Calculated properties

formula & space group & case & method & remark & volume per atom [Å³/atom] & measured \\
\hline
triclinic C$_6$Al$_2$Cl$_{10}$N$_2$S$_4$ & P$\bar{1}$, triclinic & pressure: 1 GPa & HSE06+D3(BJ) & - & 20 & C6Al2Cl10N2S4 (P-1) at ambient pressure: volume = 22.63 Å³/atom (293 K, diffraction) \\
triclinic C$_8$H$_{12}$P$_4$ & P$\bar{1}$, triclinic & pressure: 3 GPa & PET-OMAD-S+D3(BJ) (machine-learned potential) & - & 9 & - \\
monoclinic Ti$_2$ZrMoS$_8$ & P2/m, monoclinic & [100] axis strained uniaxially by -1.5% & rVV10 & - & 20 & - \\
tetragonal WPt$_6$Ga & P4/mmm, tetragonal & - & PET-OMat-S (machine-learned potential) & - & 16 & - \\
monoclinic Y$_6$As$_5$S & C2/m, monoclinic & (001)-plane biaxial strain: +2% & DFT-r2SCAN & - & 25 & - \\
rhombohedral ScGe$_2$BiS$_5$ & R3m, rhombohedral & - & DFT (LDA) & - & 21 & - \\
CsCl-type magnesium oxide & - & pressure: 8 GPa & MACE-MPA-0 (machine-learned potential) & - & 9 & MgO (Fm-3m) at ambient pressure: volume = 9.34 Å³/atom (296 K, diffraction) \\
PbSn2Se2Te & P3m1 & - & DFT-r2SCAN & - & 30 & - \\
orthorhombic AgAlS$_2$ (silver aluminium sulfide) & Pna2$_1$, orthorhombic & [001] axis strained uniaxially by -1.5% & DFT-HSE06 & - & 21 & unstrained AgAlS2 (P3m1): volume = 18.14 Å³/atom (diffraction) \\
Mo3PtB4 & Pmmm & - & OFR2 & - & 10 & - \\
tetragonal Pt$_4$AuCu$_5$ & P4/mmm, tetragonal & - & EAM (force field) & - & 13 & - \\
monoclinic C$_3$H$_5$N$_3$O$_4$ & Cc, monoclinic & pressure: 3 GPa & PET-MAD-S 1.6+D3(BJ) (machine-learned potential) & - & 8 & C3H5N3O4 (Cc) at ambient pressure: volume = 9.47 Å³/atom (173 K, diffraction) \\
C40 molybdenum disilicide & - & - & DFT-PBEsol & - & 13 & MoSi2 (I4/mmm): volume = 13.42 Å³/atom (diffraction) \\
MgLaCu2 & Fm-3m & - & PET-OMat-S (machine-learned potential) & - & 20 & - \\
orthorhombic CrNi$_3$As$_2$ & Ibam, orthorhombic & - & PET-OMat-S (machine-learned potential) & - & 13 & - \\
monoclinic NaTiSe$_4$ & P2$_1$/c, monoclinic & (010)-plane biaxial strain: +2% & DFT-PBEsol & - & 24 & unstrained NaTiSe4 (P21/c): volume = 23.86 Å³/atom (diffraction) \\
orthorhombic TlOCl (thallium oxychloride) & Pmmn, orthorhombic & - & rev-vdW-DF2 & - & 21 & - \\
orthorhombic S (sulfur) & Cmme, orthorhombic & - & rVV10 & doubtful: it relaxed to a cell whose proportions differ from the given one's by over 8% & 24 & S (Fddd): volume = 25.32 Å³/atom (diffraction) \\
tetragonal SiC (silicon carbide) & P$\bar{4}$m2, tetragonal & - & GFN1-xTB (tight binding) & - & 11 & SiC (R3m): volume = 10.33 Å³/atom (diffraction) \\
trigonal CdLaAu$_2$Zn$_2$ & P$\bar{3}$m1, trigonal & - & HISS & - & 21 & - \\
cubic RbTlRuF$_6$ & F$\bar{4}$3m, cubic & - & DFT-r2SCAN & - & 17 & - \\
triclinic MnZnF$_4$ & P$\bar{1}$, triclinic & - & r2SCAN50 & not the ground state & 12 & - \\
Co2Pt2PdNi & P4mm & - & EAM (force field) & - & 13 & - \\
monoclinic C$_5$H$_4$Br$_2$OS$_2$ & C2/c, monoclinic & - & rVV10 & - & 15 & volume = 15.00 Å³/atom (100 K, diffraction) \\